* Bi₅SbTe₆ [P3m1]: GFN1-xTB (tight binding) atomic volume 31 Å³/atom
* MnCrP₂S₆ [C2], +0.5% biaxial strain in the (001) plane: DFT (LDA) (remark: doubtful: the average over energy may be far from the value at the Fermi level itself, and can even change the other way) density of electronic states g(E) within roughly 0.2 eV on either side of the Fermi level 0.225 states/eV per atom, electron spin polarization in an energy window around E_F -89.92 %
* TaTe₄ [P4/mcc]: DFT-PBEsol atomic volume 29 Å³/atom; vs measured: TaTe4 (P4cc): volume 28.89 Å³/atom (diffraction)
* SnNaTeSe [R3m], at 8 GPa: DFT-PBE density of electronic states g(E) within roughly 0.2 eV on either side of the Fermi level 0.334 states/eV per atom, avg. Fermi velocity v_F 5.665 10⁵ m/s
* Al₃Ga₂InP₆ [Pm], +0.5% biaxial strain in the (010) plane: DFT-PBE calculated E_g^dir 1.532 eV
* ordered Sr₀.₅Ca₀.₅SnO₃ [Imm2]: DFT-r2SCAN effective mass of electrons 0.36 m_0
* SnTi₃S₈, 2D sheet, on the lattice of Zr3SnS8: DFT-r2SCAN calculated E_g^dir 0.180 eV
* B₃N₂P [Imm2], +3% shear strain between [001] and [100]: MACE-MPA-0 (machine-learned potential) (remark: without LO-TO splitting) highest phonon wavenumber at q = 0 (without LO–TO splitting) 688 cm^-1
* MgZn2O3 [Cm], Cm order with 44% unlike pairs: MACE-MPA-0+D3(BJ) (machine-learned potential) ΔH_f -2.0 eV/atom
* NbTa₂TiC₄ [Cmmm], +1.6% biaxial strain in the (001) plane, other dimensions held: DFT-r2SCAN density of electronic states g(E) within roughly 0.2 eV on either side of the Fermi level 0.311 states/eV per atom
* PdPtTeSe₃ [Pc], +1% biaxial strain in the (001) plane: rev-vdW-DF2 density of electronic states g(E) within roughly 0.4 eV on either side of the Fermi level 0.271 states/eV per atom, strain energy 1.451 meV atom⁻¹, mean biaxial stress (tension positive) 1.052 GPa
* WP₂ [Cmc2₁], +2.4% uniaxial strain along [100], other dimensions held: DFT (LDA) calculated band gap E_g 0.0 eV; vs measured: unstrained WP2 (Cmc21): band gap 0 eV (a metal, no gap)
* ScLuO₃ [R3m], +1.5% uniaxial strain along [0001]: DFT-PBEsol lowest ω_opt(Γ) (< 0 if imaginary) 117.8 cm^-1
* Ga₂InScO₆ [R3], +0.75% biaxial strain in the (0001) plane: DFT-r2SCAN atomic volume 11 Å³/atom
* AlSc₂YN₄ [C2]: WC (remark: doubtful: the gap is so narrow that the bands may be inverted) directionally averaged hole effective mass (harmonic mean) 0.368 m_0
* Pb4CrBi3O13 [R3m]: PBE+U maximum site-projected spin moment 2.900 μB